Calculated properties

DFT-PBEsol predicts that monoclinic GeO2 in P21/c, No. 14 has a volume of 9 Å³ per atom. Experiment gives GeO2 (P42/mnm) a volume of 9.20 Å³/atom (diffraction).
DFT (r2SCAN) gives PbO2 in Pnnm a volume of 14 Å³ per atom. When PbO2 (P42/mnm) is measured, the volume is 13.87 Å³/atom (diffraction).
r²SCAN+SOC gives Ca2PtPd in Fm-3m, No. 225 a volume of 21 Å³ per atom.
r²SCAN+SOC predicts that IrB in Cmcm, No. 63 has a volume of 11 Å³ per atom.
DFT (LDA) predicts that SrMgZn2 in R-3m, No. 166 has a volume of 23 Å³ per atom.
DFT-PBEsol predicts that Sn2GeTe2Se2 in C2/m, No. 12 has a volume of 27 Å³ per atom.
DFT (LDA) predicts that Mg3V2O8 in R-3m, No. 166 has a volume of 11 Å³ per atom.
r²SCAN+D3(BJ) gives rock-salt NaH a volume of 13 Å³ per atom. Experimentally, NaH (Fm-3m) has a volume of 14.53 Å³/atom (diffraction).
PET-OMat-S (machine-learned potential) predicts that VSe in Pnma, No. 62 has a volume of 16 Å³ per atom. In the lab, VSe (P63/mmc) shows a volume of 16.59 Å³/atom (diffraction).
MACE-MPA-0 (machine-learned potential) gives MnAu2Sn6 in Immm, No. 71 (remark: doubtful: it relaxed to a cell whose proportions differ from the given one's by over 8%) a volume of 25 Å³ per atom.
DFT (r2SCAN) gives Ag6ZnO8 in Fm-3m a volume of 16 Å³ per atom.
rev-vdW-DF2 gives Mo2WVSe5Te3 in Pm, No. 6 a volume of 22 Å³ per atom.
r²SCAN+D3(BJ)-ATM predicts that RhZn2Al6 in P-62m has a volume of 15 Å³ per atom.
CHGNet 0.3.0 (machine-learned potential) gives CsCuF3 in P4/mbm, No. 127 a volume of 18 Å³ per atom.
DFT-PBEsol gives Ti5Re2Mo in Pmm2, No. 25 a volume of 16 Å³ per atom.
DFT-PBEsol gives MgGe2O5 in C2/c a volume of 11 Å³ per atom.
DFT-PBEsol gives RuCuAl3 in I4mm, No. 107 a volume of 13 Å³ per atom.
r²SCAN+rVV10 gives Sc5Ru4In in P4/mmm, No. 123 a volume of 17 Å³ per atom.
hybrid DFT (HSE06) gives Ti3V3Pt2 in R32 a volume of 15 Å³ per atom.
DFT (r2SCAN) predicts that Co6Ge2Si in P-62m, No. 189 has a volume of 11 Å³ per atom.
SevenNet-l3i5 (machine-learned potential) gives Rb2KOCl in Cmcm, No. 63 a volume of 31 Å³ per atom.
DFT-PBEsol predicts that Cr2CuC in Pmmn, No. 59 has a volume of 10 Å³ per atom.
r²SCAN+rVV10 gives Ti3Co2Ga3 in P-62m, No. 189 a volume of 14 Å³ per atom.
DFT-PBEsol predicts that MgYAl4 in P-3m1, No. 164 has a volume of 19 Å³ per atom.
DFT-PBEsol gives Cd2HgMgTe4 in P1 a volume of 34 Å³ per atom.
EAM (force field) predicts that Ag2Al in P4/nmm, No. 129 has a volume of 17 Å³ per atom.
MACE-MPA-0 (machine-learned potential) predicts that BaSr4Ca8 in C2/m, No. 12 has a volume of 48 Å³ per atom.
PET-OMat-S+D3(BJ) (machine-learned potential) predicts that SnSiAs2S2 in P1, No. 1 has a volume of 25 Å³ per atom.
MACE-MPA-0 (machine-learned potential) gives LaVO4 in I41/a, No. 88 a volume of 14 Å³ per atom. As measured, LaVO4 (P21/c) has a volume of 13.91 Å³/atom (diffraction).
hybrid DFT (HSE06) gives W5MoNi2 in P-4m2, No. 115 a volume of 14 Å³ per atom.
r²SCAN+rVV10 gives Mg8S6TeSe in I-42m, No. 121 a volume of 24 Å³ per atom.
SG4 predicts that Ga2SeSTe in Cc has a volume of 26 Å³ per atom.